DFT results

Compound, Symmetry, System, Method, Remark, Result, measured
(001) NaCl-type SnAs surface, -, film thickness 17.1 Å, r2SCAN+D3(BJ), doubtful, mean density of states in a window of roughly ±0.2 eV centred on EF 0.463 states/eV per atom, -
NbWS3Se, #156, "V_Nb^{0} defect, 24-atom supercell", GFN1-xTB (tight binding), -, mean density of states in a window of roughly ±0.4 eV centred on EF 0.532 states/eV per atom, -
(001) WNbSi4 surface, #141, film thickness 16.0 Å, DFT-PBEsol, -, mean density of states in a window of roughly ±0.2 eV centred on EF 0.377 states/eV per atom, -
(11-20) wurtzite BN surface, -, film thickness 3.8 Å, non-SCC DFTB+LJ (tight binding), -, calculated smallest direct gap 3.695 eV, "BN (hexagonal (layered), P63/mmc): smallest direct gap 6.42 eV (film, 300 K, photocurrent excitation spectroscopy)"
AuAg, #187, -, PBEsol+D3(BJ), doubtful: it includes the strain energy of another functional's geometry, formation enthalpy 0.02 eV per atom, "Ag0.5Au0.5 (alloy, Fm-3m): formation enthalpy -0.95 kcal/mol (solid solution)"
(110) HfSiO4 surface, #216, film thickness 8.8 Å, DFT-PBE, -, electron affinity (EA) 5.20 eV, -
(110) Ba2ZnMoO6 surface, #225, film thickness 5.8 Å, DFT-PBEsol, doubtful: it includes the strain energy of another functional's geometry, specific surface energy 0.96 J m-2, -
TiSn3S4Te4, #12, -, PET-OMAD-S (machine-learned potential), -, volume 26.7 A^3/atom, -